{"compound": "RbK2Br3", "space_group": "No. 164", "method": "HSE06", "V/N [Å3/atom]": 38.8}
{"compound": "ordered Zn0.25Cd0.75O2", "space_group": "No. 148", "method": "HSE06", "V/N [Å3/atom]": 11.8}
{"compound": "TiTe3", "space_group": "No. 11", "method": "LDA", "V/N [Å3/atom]": 25.9}
{"compound": "ordered Sn0.125Si0.875", "space_group": "No. 146", "method": "r²SCAN", "V/N [Å3/atom]": 19.7}
{"compound": "Sc9HfZr2", "space_group": "No. 71", "method": "MACE-MPA-0 (machine-learned potential)", "V/N [Å3/atom]": 23.6}
{"compound": "NiCo2Si2", "space_group": "No. 156", "method": "OFR2", "V/N [Å3/atom]": 11.5}
{"compound": "CaMg", "space_group": "Pm-3m", "method": "r²SCAN", "V/N [Å3/atom]": 31.3}
{"compound": "Sc4S", "space_group": "No. 166", "system": "at 2 GPa", "method": "HISS", "V/N [Å3/atom]": 22.3}
{"compound": "Cu2HgSiSe2S2", "space_group": "No. 42", "method": "HSE06", "V/N [Å3/atom]": 21.1}
{"compound": "zincblende CdTe", "method": "PET-OMAD-S (machine-learned potential)", "V/N [Å3/atom]": 34.3, "experiment": "volume = 34.01 Å³/atom (diffraction)"}
{"compound": "AgInCl4", "space_group": "No. 82", "system": "at 6 GPa", "method": "r²SCAN", "V/N [Å3/atom]": 22.9}
{"compound": "Cs2Na2HgAs2", "space_group": "R-3m", "method": "r2SCAN+D3(BJ)", "V/N [Å3/atom]": 37.2}
{"compound": "ordered Hg0.25Zn0.75Se", "space_group": "No. 215", "method": "r²SCAN", "V/N [Å3/atom]": 24.3}
{"compound": "LuMnNiGe2", "space_group": "I-4m2", "method": "GGA-PBEsol", "V/N [Å3/atom]": 15.4}
{"compound": "Sr9PN5", "space_group": "No. 8", "method": "PBE0", "V/N [Å3/atom]": 23.3}
{"compound": "ordered Hf1.5ZrTi0.5Sn", "space_group": "No. 69", "method": "HSE06", "V/N [Å3/atom]": 21.3}
{"compound": "ordered MgTe0.5Se0.5", "space_group": "No. 123", "method": "LDA", "V/N [Å3/atom]": 22.4}
{"compound": "LaTa2Ru3", "space_group": "No. 123", "method": "r²SCAN", "V/N [Å3/atom]": 17.9}
{"compound": "Pb5SnTe6", "space_group": "C2/m", "method": "HSE06", "V/N [Å3/atom]": 34.2}
{"compound": "Na2HgSiS3Se", "space_group": "No. 8", "method": "GGA-PBEsol", "V/N [Å3/atom]": 23.0}
{"compound": "CdPtF6", "space_group": "No. 148", "method": "HSE06", "V/N [Å3/atom]": 14.9, "experiment": "volume = 13.82 Å³/atom (diffraction)"}
{"compound": "Ti2Si5C7", "space_group": "No. 160", "method": "B3LYP", "V/N [Å3/atom]": 11.3}
{"compound": "Ag7Sn", "space_group": "No. 225", "system": "+1.5% biaxial strain in the (111) plane", "method": "N12", "V/N [Å3/atom]": 18.1}
{"compound": "Ba2CuZnAl2", "space_group": "P-6m2", "method": "r²SCAN", "V/N [Å3/atom]": 28.9}